First-principles data

TiSi2-type RuAl$_2$, at 3 GPa; r2SCAN; cell length a: 4.682 angstrom; length of lattice vector b: 7.931 angstrom; length of lattice vector c: 8.743 angstrom; density: 6.343 g/cm3; mean nearest-neighbour distance: 2.558 angstrom; mean bond length between the Al site and its 10 nearest neighbours: 2.633 angstrom [observed: RuAl2 (Fddd): a = 4.715 Å (on the paper's own axes); RuAl2 (Fddd) at ambient pressure: density = 6.206 g/cm³ (X-ray)]
Al$_3$P$_2$As in Imm2, No. 44, +1.6% biaxial strain in the (001) plane; r2SCAN; cell length a: 3.981 angstrom; length of lattice vector b: 11.94 angstrom; length of lattice vector c: 5.449 angstrom; density: 2.794 g/cm3; mean nearest-neighbour distance: 2.394 angstrom; minimum first-shell coordination distance d$_{min}$ of Al: 2.382 angstrom
Mg$_2$ZnAs$_2$ (magnesium zinc arsenide) in P3m1, No. 156, -0.75% biaxial strain in the (0001) plane; r2SCAN; cell length a: 4.107 angstrom; length of lattice vector c: 6.761 angstrom; density: 4.436 g/cm3; mean nearest-neighbour distance: 2.593 angstrom; minimum first-shell coordination distance d$_{min}$ of Zn: 2.524 angstrom; maximum distance from Zn to its first-shell neighbors: 2.962 angstrom
Mg3Nb2O8 in C2/m; r2SCAN; cell length a: 10.48 angstrom; length of lattice vector b: 6.077 angstrom; length of lattice vector c: 5.173 angstrom; density: 4.194 g/cm3; mean nearest-neighbour distance: 1.908 angstrom; angle β between the conventional lattice vectors a and c: 111.6 °